Simulation summary

formula; symmetry; case; method; remark; result; measured
h-ZrRuP; P-62m; (10-10) face, 5.6 Å thin film; r²SCAN; -; WF 3.61 eV; -
CaCu5-type SrPt5; -; -; GGA-PBE; -; V/N 19.1 Å3/atom; volume = 18.35 Å³/atom (diffraction)
ScAlN2; Pna21; neutral N vacancy (site 2 of 2), 32-atom cell, from the pure elements; r²SCAN+rVV10; doubtful: it includes the strain energy of another functional's geometry; E_f 5.27 eV; -
Mg4SO3; Pm-3m; -; revTPSS; -; V/N 11.8 Å3/atom; -
MgSnAs2; -; (11-20)-oriented film, thickness: approx. 9 Å, indexing: ordered cell, substitution: Sb for outermost As; GGA-PBE; -; CBM depth below vacuum 4.50 eV; -
Cu2ZnGeSe4; I-4; -; LDA; -; theoretical energy gap between occupied and unoccupied states 0.000 eV; -
CoAl; R-3m; (10-10) face, 4.7 Å thin film; GGA-PBE; -; "mean nearest-neighbor separation 2.386 Å; slab thickness between the outermost nuclei 3.905 Å; shortest interatomic contact 2.357 Å"; -
Ti2WMoSi4; Pmm2; -; PET-OMAD-S (machine-learned potential); -; V/N 14.4 Å3/atom; -
MgZn3S4; P3m1; neutral S vacancy (site 3 of 4), under +1% of biaxial strain in the (0001) plane, 32-atom cell, from the pure elements; PBE+D3; doubtful: it includes the strain energy of another functional's geometry; E_f 4.04 eV; -
WSeTe; P63mc; -; LAK; -; "theoretical maximum gap around the Fermi energy 1.016 eV; theoretical energy gap between occupied and unoccupied states 1.016 eV"; -
MgScGe2; Amm2; (010) face, 8.1 Å thin film; WC; -; density of states within about 0.2 eV of the Fermi energy 0.564 states/eV per atom; -
Sn2GeSi; R3m; (11-20) surface, 8.6 Å film, hydrogen-capped; r²SCAN+D3(BJ); -; CBM depth below vacuum 3.44 eV; -